Formula; Space group; System; Method; Remark; Result; measured
InMgTlI₂Br₄; C2, No. 5; -; r²SCAN; -; computed band gap 2.56 eV; -
NbBa₂S₂Se₂; I4/mmm, No. 139; -; HSE; without LO-TO splitting; highest optical phonon frequency at Γ 358 cm^-1; -
SrPt2ZnMg; I-4m2; -; r²SCAN; -; formation energy -0.81 eV/atom; -
ScPS₂Se₂; C2, No. 5; -; WC; -; hole effective mass (harmonic mean over directions) 1.086 m_e; -
GaZnAl₄; P4/mmm, No. 123; -; TM; -; formation energy 0.01 eV/atom; -
2H delafossite silver aluminum oxide; -; -; r²SCAN; -; volume per atom 11.0 Å³/atom; volume 11.09 Å³/atom (diffraction)
Pt₅PdCo₂; I4/mmm, No. 139; +2.4% axial strain in the [001] direction; r²SCAN; -; volume per atom 14.6 Å³/atom; -
AlSc₄CuTe₈; P4̄2m, No. 111; same cell size and shape as CuIn₄AlTe₈; DFT-LDA; -; computed direct band gap 0.749 eV; -
AuRb₄ICl₂; P2/m, No. 10; -; rev-vdW-DF2; -; computed band gap 3.16 eV; -
Al₄PtCo₃; R3, No. 146; -; PET-OMat-S (machine-learned potential); -; volume per atom 12.9 Å³/atom; -
Fe₂Pb₂OS₂F₂; I4/mmm, No. 139; under biaxial strain of -1% in the (001) plane; r²SCAN; -; lattice strain perpendicular to the (001) planes 1.117 %; -
BaAlGaTe4; P-42m; -; HSE; -; computed band gap 1.73 eV; -